Simulation summary

DFT (PBEsol) predicts that orthorhombic Sn2CN4 (No. 41) has a static relative permittivity of 11.2. r2SCAN meta-GGA predicts that monoclinic BiSb3O8 (No. 5) has a static relative permittivity of 20.6. DFT (PBEsol) predicts that Cs2KLa3Te5Se (P1) has a static relative permittivity of 13.3. r2SCAN meta-GGA gives tetragonal TaLiNaCsS4 (No. 82) a static relative permittivity of 7.7. DFT (PBEsol) predicts that triclinic ZnCdMgS3 (No. 1) has a static relative permittivity of 8.4. DFT (PBEsol) predicts that tetragonal MoBaO4 has a static relative permittivity of 10.1. When it is measured, the static permittivity is 9.84 (microwave dielectric measurement). DFT (PBEsol) gives orthorhombic Ta2AlScO8 (No. 65) a static relative permittivity of 53.7. DFT (PBEsol) predicts that chalcopyrite ZnSiN2 has a static relative permittivity of 9.6. r2SCAN meta-GGA predicts that SrSbBiO6 (P312) (+3% uniaxial strain along [11-20], other dimensions held) has a static relative permittivity of 10.4. PBEsol+D3(BJ)-ATM predicts that MgB2GeN4 (I-42m) has a static relative permittivity of 11.0. DFT (PBEsol) gives monoclinic Ga2Na2O2SSe (No. 6) ((001) biaxial strain, ε = -1%) a static relative permittivity of 7.3. r2SCAN meta-GGA gives monoclinic RbK3Ge2As4 (No. 8) (remark: doubtful) a static relative permittivity of 10.7. DFT (PBEsol) gives monoclinic HfSiGe2O8 (No. 10) a static relative permittivity of 16.7. r2SCAN meta-GGA gives rhombohedral Ga4ZnP4S (No. 160) ((11-20)-plane biaxial strain: +1.5%, cell clamped out of plane) a static relative permittivity of 11.3. r2SCAN meta-GGA gives MgGaScSe2Te2 (C2) a static relative permittivity of 9.5. DFT (PBEsol) predicts that MgTlO6I (P312) (remark: doubtful) has a static relative permittivity of 15.5. DFT (PBEsol) gives monoclinic Y4ZnSe7 (No. 8) (remark: doubtful) a static relative permittivity of 28.8. DFT (PBEsol) predicts that YInF4 (C2/c) has a static relative permittivity of 16.7. r2SCAN meta-GGA gives rhombohedral RhLiNa2Cl6 (No. 146) (uniaxial [0001] strain of +1.6%) a static relative permittivity of 5.5. r2SCAN meta-GGA gives triclinic AlPOTe3 (No. 1) (remark: doubtful) a static relative permittivity of 12.2. r2SCAN meta-GGA predicts that trigonal Pd2HfO6 (No. 162) has a static relative permittivity of 20.6. DFT (PBEsol) gives cubic Na3TeO4Cl (No. 215) a static relative permittivity of 7.8. DFT (PBEsol) predicts that monoclinic Au3Rb2KCs3Br3 (No. 8) has a static relative permittivity of 6.2. r2SCAN meta-GGA gives monoclinic K4SiCN4 (No. 12) a static relative permittivity of 7.3.